Formula	Symmetry	Theory	ΔHf [eV/atom]	lab value
CuGaPt2	P4/mmm	DFT (PBEsol)	-0.43	-
CuAlTe2	I-42d	r2SCAN meta-GGA	-0.42	-
BF5Li2	P-1	r2SCAN meta-GGA	-3.12	-
ordered Rb0.5K0.5N3	P4/nbm	r2SCAN meta-GGA	-0.19	-
monoclinic F6Li2Zr	P21/c	r2SCAN meta-GGA	-3.69	-
TlMnCrCl6	F-43m	r2SCAN+U+rVV10	-1.34	-
Rb2LiNbO4	P21	r2SCAN meta-GGA	-2.43	-
LaS3Y	Pnma	r2SCAN meta-GGA	-2.46	-
PON	Cc	r2SCAN meta-GGA	-1.28	PON (alloy, I-42d): formation enthalpy = -371.7 kJ/mol (298 K, high-temperature solution calorimetry in sodium molybdate melt)
F4H3NO	R3m	r2SCAN+rVV10	-1.26	-
AsBiY2	R-3m	r2SCAN+rVV10	-1.46	-
Ge2Rh4Sc	P42/mnm	r2SCAN meta-GGA	-0.64	-